1. BC2P (P2221), -3.6% uniaxial strain along [100], other dimensions held: PBE+D3(BJ) (remark: doubtful: it includes the strain energy of another functional's geometry) E_strained − E_unstrained 10.34 meV atom⁻¹
2. zincblende AlP (F-43m), -1% biaxial strain in the (110) plane: HSE06@PBE theoretical minimum vertical band gap 4.026 eV [expt.: unstrained AlP (F-43m): smallest direct gap 3.62 eV (experimental value from Madelung's handbook)]
3. Ga4N3P (P-6m2): DFT-LDA theoretical energy band gap 0.23 eV
4. CuSn3O4 (P4mm), +0.8% biaxial strain in the (001) plane: PBE+D3(BJ) near-Fermi-level density of states (DOS, window half-width ≈ 0.2 eV) 0.223 states/eV per atom, E_strained − E_unstrained 1.167 meV atom⁻¹, average in-plane stress (tensile positive) 1.502 GPa
5. zinc-blende CdS (F-43m): PBE+D4 average volume per atom 25.1 Å³ per atom [expt.: volume 24.81 Å³/atom (diffraction)]
6. Au2CuSn3 (C2/m), +2% uniaxial strain along [010]: r2SCAN+rVV10 near-Fermi-level density of states (DOS, window half-width ≈ 0.4 eV) 0.331 states/eV per atom
7. In4NPAs2 (R3m): vdW-DF-cx theoretical energy band gap 0.00 eV
8. PbSeO3, isolated sheet, +1.5% biaxial strain in its plane: PBE0@PBE theoretical minimum vertical band gap 5.712 eV
9. ordered InP0.25As0.5Sb0.25 (Cm), -2.25% biaxial strain in the (001) plane, other dimensions held: GGA-PBEsol mean NN distance 2.572 Å, shortest Sb nearest-neighbour distance 2.716 Å, maximum distance from Sb to its first-shell neighbors 2.749 Å
10. Mo3ReS4Te4 (Pm): r2SCAN meta-GGA theoretical energy band gap 0.00 eV
11. ordered In0.75Ga0.25Te (I422), +3% biaxial strain in the (110) plane, other dimensions held: r2SCAN meta-GGA mean NN distance 3.044 Å, shortest Te nearest-neighbour distance 2.843 Å, maximum distance from Te to its first-shell neighbors 2.853 Å
12. KLiTa2O6 (R3m): DFT-LDA (remark: doubtful: it includes the strain energy of another functional's geometry) E_f -2.54 eV per atom
13. VPtSSe3 (P3m1), -1.5% biaxial strain in the (0001) plane: GGA-PBE near-Fermi-level density of states (DOS, window half-width ≈ 0.2 eV) 0.436 states/eV per atom, spin polarisation in the vicinity of the Fermi level 73.14 %, largest atomic spin magnetic moment 1.665 μB
14. ordered GeS0.5Se0.5 (Pmn21): DFT-LDA electron effective mass m* 0.28 m_0
15. ordered CdSe0.5Te0.5 (P-4m2), +1% biaxial strain in the (001) plane: PET-MAD-S 1.6 (machine-learned potential) E_strained − E_unstrained 0.687 meV atom⁻¹, average in-plane stress (tensile positive) 0.317 GPa
16. Nb8C5N (Cmmm), -1.5% biaxial strain in the (010) plane: GGA-PBE theoretical energy band gap 0.00 eV
17. ordered WS1.25Se0.75 (Pm), +2% biaxial strain in the (001) plane: DFT-LDA hole effective mass (harmonic mean over directions) 0.678 m_0
18. Sr2ZrRuO6 (I4/m), -3% biaxial strain in the (001) plane: GGA-PBEsol average volume per atom 12.3 Å³ per atom
19. hcp Nb (P63/mmc): GGA-PBEsol D_calc 8.579 g/cm³, mean NN distance 2.833 Å, lattice constant a 2.833 Å, cell parameter along the c axis 5.176 Å, ⟨d⟩ from the Nb site to its 12 NNs 2.947 Å [expt.: Nb (Im-3m): density 8660 kg/m³ (293 K)]
20. MoP (P-6m2), -2% biaxial strain in the (10-10) plane: vdW-DF-cx lowest optical-branch frequency at the BZ center (negative for an imaginary mode) 426.3 cm⁻¹
21. Li2AuSn (F-43m), on the lattice of Li2AuGe: GGA-PBE lowest optical-branch frequency at the BZ center (negative for an imaginary mode) 153.2 cm⁻¹
22. ordered SrHf0.5Ti0.5O3 (P4/mmm): TPSS (remark: doubtful: it includes the strain energy of another functional's geometry) E_f -3.30 eV per atom
23. CuSbS2 (Pnma): GGA-PBEsol average volume per atom 20.0 Å³ per atom [expt.: volume 20.69 Å³/atom (diffraction)]
24. 2H-Si: EDIP (force field) lowest optical-branch frequency at the BZ center (negative for an imaginary mode) 187.4 cm⁻¹